Calculated properties

Measurements on Rh3La (R-3m) at ambient pressure find a = 5.326, c = 26.46 Å (diffraction). Calculations on Rh3La (R-3m) (at p = 9 GPa) with GGA-PBEsol yield a lattice parameter a of 5.190 Å, a cell parameter along the c axis of 25.89 Å, a density of 11.07 g/cc, a ⟨d_NN⟩ of 2.691 Å, a min. La–1NN distance of 2.997 Å and a largest La–ligand distance in the first coordination shell of 3.614 Å.

Calculations on BiRuZr (P-62m) with GGA-PBEsol yield a lattice parameter a of 6.910 Å, a cell parameter along the c axis of 4.282 Å, a density of 11.29 g/cc, a ⟨d_NN⟩ of 2.782 Å, a min. Ru–1NN distance of 2.688 Å and a largest Ru–ligand distance in the first coordination shell of 3.357 Å.

Measurements on Cu (Fm-3m) find a = 3.62 Å (fcc) and a density of 8.9 g/cm³ (fcc). Calculations on Cu with GGA-PBEsol yield a lattice parameter a of 3.558 Å, a density of 9.371 g/cc and a ⟨d_NN⟩ of 2.516 Å.

Calculations on Sc4InN5 (R-3m) with GGA-PBE yield a lattice parameter a of 3.231 Å, a cell parameter along the c axis of 39.28 Å, a density of 5.117 g/cc, a ⟨d_NN⟩ of 2.268 Å, a min. N–1NN distance of 2.246 Å and a largest N–ligand distance in the first coordination shell of 2.328 Å.

Calculations on Ge6Si5C (P3m1) (at p = 10 GPa) with GGA-PBEsol yield a lattice parameter a of 3.669 Å, a cell parameter along the c axis of 18.49 Å, a density of 4.533 g/cc, a ⟨d_NN⟩ of 2.230 Å, a min. Si–1NN distance of 2.160 Å and a largest Si–ligand distance in the first coordination shell of 2.333 Å.

Calculations on Al2Cr3Ta5C6 (P3m1) (+1.5% (0001) biaxial strain) with GGA-PBE yield a lattice parameter a of 3.129 Å, a cell parameter along the c axis of 23.01 Å, a density of 10.10 g/cc, a ⟨d_NN⟩ of 2.234 Å, a min. Cr–1NN distance of 2.098 Å and a largest Cr–ligand distance in the first coordination shell of 2.160 Å.

With GGA-PBE, we obtain for Sn3SiGe4 (P3m1) (+3% uniaxial strain along [0001]) a lattice parameter a of 4.231 Å, a cell parameter along the c axis of 14.63 Å, a density of 4.942 g/cc, a ⟨d_NN⟩ of 2.609 Å, a min. Sn–1NN distance of 2.648 Å and a largest Sn–ligand distance in the first coordination shell of 2.793 Å.

Calculations on MgGeO2 (P4mm) (at p = 3 GPa) with rev-vdW-DF2 yield a lattice parameter a of 3.793 Å, a cell parameter along the c axis of 10.90 Å, a density of 4.095 g/cc, a ⟨d_NN⟩ of 2.019 Å, a min. O–1NN distance of 1.927 Å and a largest O–ligand distance in the first coordination shell of 2.149 Å.

Calculations on In7Ni4Sb (R3m) with GGA-PBE yield a lattice parameter a of 4.400 Å, a cell parameter along the c axis of 43.56 Å, a density of 7.913 g/cc, a ⟨d_NN⟩ of 2.676 Å, a min. Sb–1NN distance of 2.650 Å and a largest Sb–ligand distance in the first coordination shell of 2.678 Å.

With GGA-PBE, we obtain for ordered Na0.5Li0.5AlO2 (Pc) (-1% (100) biaxial strain) a lattice parameter a of 5.116 Å, a b of 6.740 Å, a cell parameter along the c axis of 5.351 Å, a density of 2.662 g/cc, a ⟨d_NN⟩ of 1.856 Å and a min. Al–1NN distance of 1.747 Å.

Calculations on MgCaH4 (P2_1/m) (-0.75% (010) biaxial strain) with GGA-PBE yield a lattice parameter a of 5.819 Å, a b of 3.668 Å, a cell parameter along the c axis of 6.064 Å, a density of 1.784 g/cc, a ⟨d_NN⟩ of 2.009 Å and a min. Mg–1NN distance of 1.907 Å.

With PBE+D3(BJ), we obtain for MoReS4 (P-6m2) (at 0.5 GPa) a lattice parameter a of 3.131 Å, a cell parameter along the c axis of 11.87 Å, a density of 6.763 g/cc, a ⟨d_NN⟩ of 2.397 Å, a min. S–1NN distance of 2.396 Å and a largest S–ligand distance in the first coordination shell of 2.397 Å.